Simulation summary

Calculations on K2NiF4-type Sr2TiO4 with SevenNet-l3i5 (machine-learned potential) yield a formation energy of -3.05 eV/atom. Measurements on it find a formation enthalpy of -2288 kJ/mol (298 K, Kubaschewski's thermochemical tables).

With DFT (r2SCAN), we obtain for the (100) surface of Ti2Co2In (P4/mbm) (10.5 Å film) a density of states within about 0.2 eV of the Fermi level of 0.729 states/eV per atom.

Calculations on Ru substituting for Si in SiN2 (Pa-3) (1 in 16) with r²SCAN+rVV10 (remark: doubtful: it includes the strain energy of another functional's geometry) yield a substitution energy of 5.46 eV.

With PET-OMat-S (machine-learned potential), we obtain for a Co5Si(110) slab (P4/mmm) (film thickness 3.6 Å) a surface energy of 2.11 J/m2.